Calculated properties

Pb6SSe2Te3 (P3m1) by rev-vdW-DF2 (remark: doubtful: it includes the strain energy of another functional's geometry) -> E_form -0.26 eV per atom
TaNbC2 (P-6m2), +4.5% shear strain between [11-20] and [1-100] by PBEsol -> calculated VBM–CBM gap 0.00 eV
ScInO3 (R3c) by MACE-MPA-0 (machine-learned potential) -> cell volume per atom 12.6 Å3/atom
trigonal VS2 (P-3m1, no. 164), (0001) in-plane biaxial strain of +1.2% by LDA (remark: without LO-TO splitting) -> highest phonon wavenumber at q = 0 (without LO–TO splitting) 442 cm⁻¹ [expt.: unstrained VS2 (P-3m1): highest zone-centre phonon = 390 cm⁻¹ (powder, 5 K, far-infrared absorption in a CsI pellet)]
monoclinic Al5P2As3 (Cm, no. 8) by LDA -> harmonic mean of the directional hole effective masses 0.285 m₀
rhombohedral MgPbS2 (R3m, no. 160) by r²SCAN+rVV10 -> me* 0.55 m₀
trigonal Ga3AlAs4 (P3m1, no. 156), (0001) in-plane biaxial strain of +1% by PBEsol -> cell length a 4.051 Å, unit-cell edge length c 26.29 Å, mass density 4.761 g cm⁻³, mean NN distance 2.473 Å, shortest bond length from Al to its first coordination sphere 2.471 Å, first-shell Al bond distance (max.) 2.474 Å
rhombohedral Ag2HN (R3m, no. 160) by PBE -> cell volume per atom 13.8 Å3/atom
monoclinic MoRuGe2 (P21, no. 4) by r²SCAN -> mean density of states in a window of roughly ±0.2 eV centred on EF 0.626 states/eV per atom
rhombohedral MgZnTe2 (R-3m, no. 166) by r²SCAN -> mass density 5.729 g cm⁻³, mean NN distance 2.905 Å, cell length a 4.126 Å, unit-cell edge length c 20.34 Å, average distance from the Mg site to its 6 nearest neighbors 2.963 Å
Cs4PtNiH4 (P4/mmm) by MACE-MPA-0 (machine-learned potential) -> cell volume per atom 27.5 Å3/atom
orthorhombic AuCuO (Cmme, no. 67) by PBE+U -> harmonic mean of the directional hole effective masses 0.200 m₀
monoclinic GeSi2O6 (C2, no. 5), (001) in-plane biaxial strain of +1.5% by PBE -> first-shell Si bond distance (max.) 1.637 Å, out-of-plane strain ε⊥ for the (001) orientation -0.590 %
Ca3AsBr3 (Pm-3m) by PBEsol -> mass density 3.584 g cm⁻³, mean NN distance 2.931 Å, cell length a 5.862 Å, average distance from the Br site to its 4 nearest neighbors 2.931 Å [expt.: a = 5.91 Å]
rhombohedral BaCaF2Cl2 (R-3m, no. 166), under 1 GPa by PBE -> relative change in volume ΔV/V0 -3.906 %
trigonal LaY2TiO6 (P3m1, no. 156) by HSEsol -> largest single-site spin moment (m_max) 0.689 μB
B2 NiAl, [110] axis strained uniaxially by -1% by PBE -> cell volume per atom 12.1 Å3/atom [expt.: unstrained NiAl (Pm-3m): volume = 11.96 Å³/atom (diffraction)]
chalcopyrite LiInS2 by PBE -> elastic stiffness coefficient c13 32.26 GPa, elastic stiffness coefficient c33 55.45 GPa, elastic stiffness coefficient c44 25.71 GPa, Poisson's ratio (Hill) 0.302, polycrystalline longitudinal elastic wave velocity vl 4.244 km/s, polycrystalline shear wave velocity 2.260 km/s
hexagonal RbBr (P63/mmc, no. 194) by PBE -> E_form -1.81 eV per atom [expt.: RbBr (Fm-3m): formation enthalpy = -389.2 kJ/mol, or -2.017 eV/atom (298 K)]
orthorhombic AgF2, (001) in-plane biaxial strain of +1% by r²SCAN+rVV10 -> mean density of states in a window of roughly ±0.4 eV centred on EF 0.487 states/eV per atom
trigonal Ga5AlSb6 (P3m1, no. 156), biaxially strained by +1.5% in the (11-20) plane, cell otherwise fixed by PBEsol -> total energy per atom referenced to zero strain 4.217 meV/atom, mean biaxial stress (tension positive) 1.610 GPa
cubic TaMoCo4 (F-43m, no. 216) by EAM (force field) -> polycrystalline longitudinal elastic wave velocity vl 5.027 km/s, polycrystalline shear wave velocity 2.550 km/s, Debye temperature (elastic) 362.2 K
trigonal Ti2S3Se (P3m1, no. 156) by PBE+D3(BJ) -> softest optical mode frequency at q = 0 (negative if unstable) 44.43 cm⁻¹
trigonal GaAlPSb (P3m1, no. 156) by PET-OMat-S (machine-learned potential) -> E_form -0.26 eV per atom